| Crystal | Space group | System | measured | Functional | Remark | Result |
|---|---|---|---|---|---|---|
| Si1 Ta1 | P63/mmc | (0001)-oriented surface, film thickness 9.8 Å | - | DFT (LDA) | - | work function φ 4.8 eV |
| ferroelectric LiNbO3 | R3c | (11-20) surface, 5.1 Å film | - | SevenNet-0 (machine-learned potential) | - | surface energy σ 0.8 J/m2 |
| As1 Cd1 Cl1 Zn1 | R3m | neutral zinc monovacancy (VZn), 28-atom supercell, elemental reference states | - | DFT-PBEsol | - | formation energy 1.8 eV |
| Ba1 Hf1 N2 | R3m | (11-20)-oriented surface, film thickness 9.1 Å | - | DFT-PBEsol | - | IP 2.9 eV |
| ordered Sc0.5In0.5N | R-3m | - | - | DFT (LDA) | - | calculated smallest direct gap 1.334 eV |
| ordered InSe0.75S0.25 | - | freestanding sheet | - | revPBE+D3(BJ) | doubtful | IP 5.7 eV |
| Pb1 S1 Sn1 Te1 | R3m | neutral tellurium monovacancy (VTe), 28 atoms per supercell | - | DFT-HSE06 | doubtful | total magnetic moment per cell 0.000 μ_B |
| Ge2SbInS5 | P3m1 | sheet, 1 layer | - | rVV10 | - | mean NN distance 2.692 angstrom; vertical distance between the top and bottom atoms 12.71 angstrom; a 3.904 angstrom |
| 4H-Ge | P63/mmc | (0001) surface, 13.3 Å film, hydrogen-capped | - | rSCAN | - | EA 4.2 eV |
| Ge1 S1 Se3 Sn1 | Cm | freestanding sheet, thickness of 4 layers | - | HSE06@PBE | doubtful | EA 5.7 eV |
| WS2 | - | neutral W vacancy in a sheet, 36-atom cell, W-rich | - | DFT (LDA) | - | formation energy 7.3 eV |
| Se1 Te5 Zn6 | P3m1 | neutral tellurium monovacancy (VTe) (site 4 of 5), 36 atoms per supercell | - | PBE+D3(BJ) | - | calculated largest gap near E_F 0.763 eV; calculated E_LUMO − E_HOMO 0.763 eV |
| B2 RuAl | Pm-3m | Pt substituting for Ru, 1 in 16 | - | PET-OMat-S (machine-learned potential) | - | substitution energy E_sub -1.4 eV |
| LiZnP | F-43m | (110) surface, 6.1 Å film | - | DFT-PBE | - | IP 4.3 eV |
| tetragonal rutile SnO2 | - | (1 0 0)-oriented surface, film thickness 7.2 Å | - | PET-OMat-S+D3(BJ) (machine-learned potential) | - | surface energy σ 1.4 J/m2 |
| alpha-CuInSe2 | - | (1 1 0)-oriented surface, film thickness 8.3 Å | CuInSe2 (I-42d): electron affinity 4.58 eV | PBE+D3 | - | EA 4.2 eV |
| Co1 Fe1 La2 Si2 | P-4m2 | neutral silicon antisite on the iron site (SiFe), 24-atom supercell, elemental reference states | - | MACE-MPA-0 (machine-learned potential) | - | formation energy 0.5 eV |
| Li1 Ni1 O1 S1 | P3m1 | (11-20)-oriented surface, film thickness 6.0 Å | - | DFT-PBE | - | average DOS within approximately ±0.2 eV of the Fermi level 0.540 states/eV per atom |
| Ge2 Pt1 | Pnnm | (1 0 0)-oriented surface, film thickness 8.6 Å | - | DFT-PBE | doubtful: it includes the strain energy of another functional's geometry | surface energy σ 1.4 J/m2 |
| Sb2 Se3 | Pnma | freestanding sheet, 1-layer | - | SevenNet-l3i5+D3(BJ) (machine-learned potential) | - | ΔH_f -0.1 eV/atom |
| Co3 Fe1 Mn2 P3 | Amm2 | - | - | DFT-PBEsol | - | ρ 7.487 g/cm3; mean NN distance 2.221 angstrom; a 3.397 angstrom; lattice parameter b 9.898 angstrom; c 5.744 angstrom; mean Mn–neighbor distance (11 nearest neighbors) 2.532 angstrom |
| C7 Si1 | P-43m | - | - | DFT-PBEsol | - | average volume per atom 7 Å^3/atom |
| ordered In0.5Ga0.5P | Pmc21 | - | - | PBE+D3 | - | ΔH_f -0.3 eV/atom |
| SnPtSe4 | C2/m | sheet, 2 layers | - | r2SCAN+rVV10 | - | orientationally averaged effective hole mass (harmonic average) 0.388 m0 |
| Co1 Zn1 | P6/mmm | - | - | DFT-PBE | - | net spin moment 0.7 Bohr magnetons per atom |
| In3Al2BN6 | P31m | - | - | DFT-PBE | doubtful | static relative permittivity 14 |
| Ba2 O6 Sn1 Zr1 | Fm-3m | - | BaZr0.5Sn0.5O3 (alloy, Pm-3m): band gap 4.2 eV (UV-vis diffuse reflectance at room temperature) | AM05 | - | calculated energy band gap 4.0 eV |
| Ga1 N3 Sc1 Y1 | P3m1 | zinc incorporated on the gallium sublattice (ZnGa), site fraction 1/4 | - | DFT (LDA) | - | a 3.221 angstrom; c 7.592 angstrom; mean distance between the dopant and its 6 nearest neighbours 2.229 angstrom; relative variation of the volume per atom 0.393 % |
| Ge1 O8 Si2 Ti1 | Immm | fluorine incorporated on the oxygen sublattice (FO) (next to 2 Si and 1 Ti), site fraction 1/24 | - | DFT-r2SCAN | - | a 5.651 angstrom; lattice parameter b 6.055 angstrom; c 6.249 angstrom; mean distance between the dopant and its 3 nearest neighbours 2.029 angstrom; relative variation of the volume per atom 0.775 % |
| rock-salt InP | - | - | InP (F-43m): formation enthalpy -75 kJ/mol (298 K, thermochemical tables) | DFT-PBE | - | ΔH_f 0.0 eV/atom |
| Ag2 Al1 Ga1 O4 | P-3m1 | - | - | DFT-PBE | - | ΔH_f -1.6 eV/atom |
| ordered In0.25Ga0.75N | P63mc | neutral gallium self-interstitial (Ga_i), 48 atoms per supercell | - | r2SCAN+rVV10 | - | total magnetic moment per cell 0.926 μ_B; largest on-site spin moment 0.101 μ_B |